Calculated properties

## Eu₃Pt₃Si₂P (P6̄2m)
r2SCAN+rVV10 results
ρ: 9.93 g/cm³
energy relative to competing phases: 59 meV per atom
cohesive energy (E_coh): 5.45 eV/atom
total DOS at the Fermi energy: 0.92 per eV per atom

## V₂Pt₃ (I4/mmm)
LDA results
ρ: 16.63 g/cm³
total DOS at the Fermi energy: 0.65 per eV per atom

## Rh6IrB3 (Cmc21)
r²SCAN results
formation enthalpy: -0.24 eV/atom

## Th₂(CN₂)N₂ (P1̄), spin-paired calculation
r²SCAN results
elastic shear modulus: 49 GPa
elastic modulus (E): 130 GPa

## Ti₄CoBi₂ (I4/mcm)
r²SCAN results
remark: the magnetic order is undecided
max. atomic moment: 0.24 Bohr magnetons
magnetisation μ0M: 0.00 T
magnitude of the spin polarization at the Fermi level: 0.0 %
E(lowest non-FM order) − E(FM): -2 meV per magnetic atom

## LiMnS₂ (I4̄2d)
r2SCAN+rVV10 results
atomic volume: 18.8 Å3/atom

## PmLuO₃ (Cm), gap: HSE06, wavelength: 589, thickness: 500
PBE with independent particles and HSE06's gap, at 589 nm results
remark: 4f levels left out
n at 589 nm (for ħω < direct Eg): 2.08
birefringence Δn at 589 nm for a photon energy below the direct gap: 0.047

## CsPSO₆ (P2₁/m)
r2SCAN+rVV10 results
ρ: 3.77 g/cm³
cohesive energy (E_coh): 4.64 eV/atom

## NaMg(SO₄)F (C2/c)
HSE results
formation enthalpy: -2.29 eV/atom

## Sc₃Ni₂Te₂ (P3̄m1)
r²SCAN results
magnetization M: 0.00 μ_B/atom

## β-divanadium nitride
r2SCAN+rVV10 results
formation enthalpy: -1.14 eV/atom
measured: formation enthalpy = -264.5 kJ/mol (298 K)

## LaBeSi (P6₃/mmc)
r²SCAN results
formation enthalpy: -0.61 eV/atom

## K₂NaRhF₆ (Fm3̄m)
HSE results
computed direct gap Eg^dir: 4.55 eV

## LaTeI (Pmmn)
HSE results
computed band gap: 2.58 eV

## TlFe4S4 (I4/mmm)
r2SCAN+rVV10 results
formation enthalpy: -0.45 eV/atom

## Na3BiO4 (P2/c)
HSE results
formation enthalpy: -1.35 eV/atom
measured: formation enthalpy = -291 kcal/mol (298 K)

## TlOBr (Pmmn), orbitals: Br O Tl
r2SCAN+rVV10 results
exfoliation energy: 14.2 meV/Å^2
monolayer VBM Br(s) fraction: 0.0 %
monolayer VBM Br(p) fraction: 8 %
monolayer VBM O(s) fraction: 0.0 %
monolayer VBM O(p) fraction: 86 %
monolayer VBM Tl(s) fraction: 0.0 %

## cesium hydride (I4₁/amd), spin-paired calculation
r2SCAN+rVV10 results
atomic volume: 29.7 Å3/atom
measured: CsH (Fm-3m): volume = 32.40 Å³/atom (diffraction)

## Sr₂WO₅ (C2/m)
r²SCAN results
magnetization M: 0.00 μ_B/atom

## MnS (I4/mmm)
r²SCAN results
max. atomic moment: 3.95 Bohr magnetons
magnetisation μ0M: 0.00 T
E(lowest non-FM order) − E(FM): -437.7 meV per magnetic atom
measured: MnS (α, Fm-3m): ordered moment = 5 μB (for Mn, low temperature, neutron diffraction)

## K₂NaScCl₆ (Fm3̄m)
HSE results
computed band gap: 5.53 eV

## CeOsSi₃ (I4mm)
GGA-PBE results
atomic volume: 17.7 Å3/atom

## CoIBr (P3m1)
r2SCAN+U+rVV10 results
magnetization M: 0.00 μ_B/atom

## Ba₄CoRe₂O₁₂ (R3̄m)
r2SCAN+U results
atomic volume: 13.8 Å3/atom

## BaSrBiS₄ (Cm)
r2SCAN+rVV10 results
ρ: 4.94 g/cm³
energy relative to competing phases: 37 meV per atom
cohesive energy (E_coh): 4.30 eV/atom
total DOS at the Fermi energy: 0.09 per eV per atom

## GdAlWO₆ (Pna2₁)
r2SCAN+U results
formation enthalpy: -3.08 eV/atom

## Y2FeAl3 (R-3m)
r²SCAN results
magnetization M: 0.44 μ_B/atom

## BaNd2PtO5 (P4/mbm)
HSE results
formation enthalpy: -2.71 eV/atom

## LiRhP (F4̄3m)
GGA-PBE results
atomic volume: 14.0 Å3/atom

## KAu₃S₂ (R3̄m)
HSEsol results
computed direct gap Eg^dir: 3.71 eV
ρ: 6.48 g/cm³

## Ni4O5 (C2/m)
r2SCAN+U results
formation enthalpy: -1.01 eV/atom

## Ba₄I₃ClF₄ (P4mm)
r²SCAN results
ρ: 5.08 g/cm³
energy relative to competing phases: 15 meV per atom
cohesive energy (E_coh): 4.69 eV/atom